Computed values

[r2SCAN] SrS2 (space group No. 140): crystal density = 3.492 g/cm^3, average nearest-neighbor distance = 2.437 angstrom, length of lattice vector a = 6.128 angstrom, lattice constant c = 7.686 angstrom, ⟨d⟩ from the Sr site to its 8 NNs = 3.103 angstrom [experiment: a = 6.095, c = 7.616 Å (cell quoted from ICSD entry 642)]
[PBEsol] Cu3Au-type Pt3Sn, -1% equibiaxial strain in (001) (remark: without LO-TO splitting): highest phonon wavenumber at q = 0 (without LO–TO splitting) = 182 cm⁻¹
[r2SCAN] RbYIn2Cl6 (space group No. 146): average volume per atom = 34.2 Å³ per atom
[PBEsol] ReAlSi (space group P4/nmm): theoretical bandgap energy = 0.34 eV
[r2SCAN] W3Ru5 (space group No. 187): phonon resistivity ρ_ph perpendicular to c at T = 300 K = 20.03 μΩ·cm, phonon-limited resistivity along the c axis at 300 K = 40.27 μΩ·cm, λ_e-ph = 0.827, 300 K electron mean free path = 3.500 nm
[vdW-DF3-opt2] GeSi5C2 (space group No. 38): DOS near E_F (about ±0.2 eV) = 0.105 states/eV per atom
[GW (G₀W₀@r2SCAN)] Sn2Pt2S6TeSe (space group No. 8): theoretical bandgap energy = 1.49 eV
[r2SCAN] Tl3In2P3S3 (space group No. 25): m_e* = 0.08 m_e